ordered W<sub>0.5</sub>Mo<sub>0.5</sub>Te<sub>2</sub> (P-3m1, No. 164) by PBE (remark: doubtful) -> directionally averaged hole effective mass (harmonic mean) 0.556 m0
ordered GaP<sub>0.75</sub>As<sub>0.25</sub> (P-4m2, No. 115), ε<sub>biax</sub> = -2.4% in the (001) plane, all other strains zero by SevenNet-l3i5 (machine-learned potential) -> lowest ω<sub>opt</sub>(Γ) (< 0 if imaginary) 72.03 cm⁻¹
cristobalite-type BAsO<sub>4</sub>, biaxially strained by +2% in the (110) plane by PBEsol -> lattice parameter c 6.945 angstrom, ρ<sub>calc</sub> 3.476 g/cm³, mean nearest-neighbour distance 1.516 angstrom, shortest B nearest-neighbour distance 1.476 angstrom, longest B–neighbour distance in the first coordination sphere 1.476 angstrom, out-of-plane strain ε<sub>⊥</sub> for the (110) orientation -1.297 %; vs expt.: unstrained BAsO4 (I-4): a = 4.466, c = 6.814 Å (diffraction), density = 3.64 g/cm³
BiZnK<sub>4</sub>As (R3m, No. 160) by HSE06@PBE -> calculated minimum vertical band gap 0.992 eV
Be3MnAu3Hg (R3) by PET-OMat-S (machine-learned potential) -> average volume per atom 15 A^3/atom
SnSi2O6 (C2), -2% uniaxial strain along [001] by PBEsol -> unit-cell parameter a 9.306 angstrom, lattice constant b 4.866 angstrom, lattice parameter c 5.573 angstrom, ρ<sub>calc</sub> 3.565 g/cm³, mean nearest-neighbour distance 1.661 angstrom, shortest Si nearest-neighbour distance 1.621 angstrom
ordered GaAs<sub>0.8</sub>Sb<sub>0.2</sub> (R3m, No. 160), -1.2% uniaxial strain parallel to [0001] by LDA -> calculated bandgap energy 0.0 eV
ordered Si<sub>0.5</sub>Ge<sub>0.5</sub> (Pmma, No. 51) by PBEsol0 -> calculated bandgap energy 1.5 eV; vs expt.: Si0.5Ge0.5 (alloy, amorphous): optical gap = 1.45 eV (film, hydrogenated a-Si,Ge:H, about 50 at.% Ge, glow discharge, Tauc plot)
CdMgTe2 (P3m1) by r2SCAN+D3(BJ) (remark: doubtful: it includes the strain energy of another functional's geometry) -> formation energy -0.8 eV per atom
TaHfSr<sub>2</sub>O<sub>6</sub> (I4/m, No. 87) by r2SCAN -> formation energy -3.4 eV per atom
Al<sub>6</sub>RhIr (P-6m2, No. 187), in the unit cell of IrRhCu<sub>6</sub> by vdW-DF2 -> density of states N(E) averaged over approximately E<sub>F</sub> ± 0.2 eV 0.238 states/eV per atom
ordered Sn<sub>0.125</sub>Ge<sub>0.25</sub>Si<sub>0.625</sub> (P3m1, No. 156), at 4 GPa by PET-OMat-S (machine-learned potential) -> average volume per atom 22 A^3/atom
CsRbCl2 (R-3m) by PBE -> calculated bandgap energy 4.8 eV
MgO by r2SCAN -> mean electronic dielectric constant ε<sub>∞</sub> 2.997, mean long-wavelength refractive index 1.731, optical anisotropy Δn (n<sub>e</sub> − n<sub>o</sub>) 0.000; vs expt.: electronic permittivity = 3 (NaCl type), refractive index = 1.74 (mean index)
cubic Ti<sub>2</sub>C, ε<sub>biax</sub> = +3% in the (001) plane, all other strains zero by PET-OMat-S (machine-learned potential) -> total energy per atom referenced to zero strain 21.20 meV/atom, average of the two in-plane principal stresses (tension taken as positive) 7.825 GPa
ordered Ta<sub>0.75</sub>Nb<sub>0.25</sub>C (Cmmm, No. 65), -1% uniaxial strain parallel to [010] by PBE -> unit-cell parameter a 6.347 angstrom, lattice constant b 8.859 angstrom, lattice parameter c 3.175 angstrom, ρ<sub>calc</sub> 12.72 g/cm³, mean nearest-neighbour distance 2.213 angstrom, shortest C nearest-neighbour distance 2.206 angstrom
ZnSe (P4/nmm, No. 129) by PBE+D4 -> ΔE relative to the ZB phase 167.7 meV/atom
B2 ZrCu by PBEsol -> density of states N(E) averaged over approximately E<sub>F</sub> ± 0.2 eV 1.348 states/eV per atom, avg. Fermi velocity v<sub>F</sub> 3.058 10⁵ m/s
Mo<sub>4</sub>S<sub>3</sub>Se<sub>3</sub>Te<sub>2</sub> (P3m1, No. 156) by r2SCAN -> calculated bandgap energy 0.3 eV
wurtzite InAs (P6<sub>3</sub>mc, No. 186) by LDA -> lowest ω<sub>opt</sub>(Γ) (< 0 if imaginary) 38.75 cm⁻¹
CdSn3Cu2O6 (P4mm) by HSE06 -> total magnetic moment per atom 0.1 μB per atom
Sc<sub>5</sub>C<sub>3</sub>N (P6<sub>3</sub>mc, No. 186), at 1.5 GPa by PBEsol -> volumetric strain -1.167 %
NiCoGeSi (Pmn2<sub>1</sub>, No. 31), +2.4% uniaxial strain parallel to [010] by PBEsol -> density of states N(E) averaged over approximately E<sub>F</sub> ± 0.2 eV 0.367 states/eV per atom
MgTaNbO6 (P-421m), -0.8% uniaxial strain along [001] by PBEsol -> calculated minimum vertical band gap 2.482 eV
Co<sub>2</sub>CSe (Pmn2<sub>1</sub>, No. 31) by RPBE -> density of states N(E) averaged over approximately E<sub>F</sub> ± 0.2 eV 0.696 states/eV per atom
Mo<sub>2</sub>W<sub>2</sub>S<sub>5</sub>Se<sub>3</sub> (P3m1, No. 156) by HSE06 -> calculated bandgap energy 0.8 eV
Al4P2BiSb (Pmm2), +2.4% uniaxial strain along [010] by PBE0 -> calculated bandgap energy 1.4 eV
VGaS<sub>4</sub> (Cmmm, No. 65), at 5 GPa by PBEsol -> density of states N(E) averaged over approximately E<sub>F</sub> ± 0.2 eV 0.404 states/eV per atom
Ni<sub>3</sub>Hf<sub>2</sub>Si<sub>4</sub> (Cmce, No. 64), biaxially strained by +2% in the (001) plane by PBE -> unit-cell parameter a 5.295 angstrom, lattice constant b 13.95 angstrom, lattice parameter c 6.785 angstrom, ρ<sub>calc</sub> 8.551 g/cm³, mean nearest-neighbour distance 2.434 angstrom, shortest Si nearest-neighbour distance 2.317 angstrom
Al<sub>3</sub>YLa<sub>2</sub>O<sub>9</sub> (P4/mmm, No. 123), biaxially strained by +0.75% in the (001) plane by r2SCAN -> unit-cell parameter a 3.781 angstrom, lattice parameter c 11.20 angstrom, ρ<sub>calc</sub> 6.136 g/cm³, mean nearest-neighbour distance 2.028 angstrom, shortest Y nearest-neighbour distance 2.608 angstrom, longest Y–neighbour distance in the first coordination sphere 2.674 angstrom
Mg3Cu3As4 (P-43m) by MACE-MPA-0 (machine-learned potential) -> K<sub>0</sub> 63 GPa
Ge<sub>2</sub>ScSbTe<sub>5</sub> (Cm, No. 8) by rSCAN (remark: doubtful: it includes the strain energy of another functional's geometry) -> formation energy -0.4 eV per atom